DFT results

PBE gives Hf4Fe2B (Fd-3m) a highest spin moment of any atom of 1.460 μB.

r²SCANh predicts that CsNiCl3 (P63/mmc) (+2.4% uniaxial strain along [0001]) has a highest spin moment of any atom of 1.641 μB. When unstrained CsNiCl3 (P63/mmc) is measured, the ordered moment is 1.04 μB (for Ni, neutron scattering).

PBEsol+U gives ε-HFeO2 (Pmn21) a highest spin moment of any atom of 3.975 μB. Experimentally, HFeO2 (α (goethite), Pnma) has an ordered moment of 4 μB (for Fe).

vdW-DF predicts that ZnNi3O4 (zinc nickel oxide) (R-3m, no. 166) ((0001) biaxial strain, ε = -2%) has a highest spin moment of any atom of 1.320 μB.

PBE gives Co4Ta2Nb2Si7 (cobalt tantalum niobium silicide) (I4/mmm, no. 139) a highest spin moment of any atom of 0.000 μB.

PBE+U predicts that EuMn6Ga2Sn4 (P6/mmm) has a highest spin moment of any atom of 6.740 μB.

HSEsol gives Zn4VN4 (P-43m) a highest spin moment of any atom of 1.157 μB.

HSE06 predicts that AlFeNP (P3m1, no. 156) (same cell size and shape as FeAlNAs) has a highest spin moment of any atom of 3.972 μB.

PBE gives A-site-ordered spinel Cr4GaCuS8 a highest spin moment of any atom of 2.669 μB. Measurements on Cr4GaCuS8 (F-43m) find an ordered moment of 2.47 μB (for Cr, 2 K, powder neutron diffraction).

r2SCAN predicts that BaCrS2 (P4/nmm) has a highest spin moment of any atom of 3.630 μB.

PBEsol predicts that a 2D form of CdMnCl4 (cadmium manganese chloride) (-1% in-plane uniaxial strain perpendicular to the shortest lattice vector) has a highest spin moment of any atom of 4.324 μB, a strain energy per atom of 0.562 meV atom⁻¹ and an in-plane uniaxial stress (+ tensile, − compressive) of -0.295 N/m.

PBE predicts that La2Co12As7 (lanthanum cobalt arsenide) (P-6, no. 174) has a highest spin moment of any atom of 1.110 μB.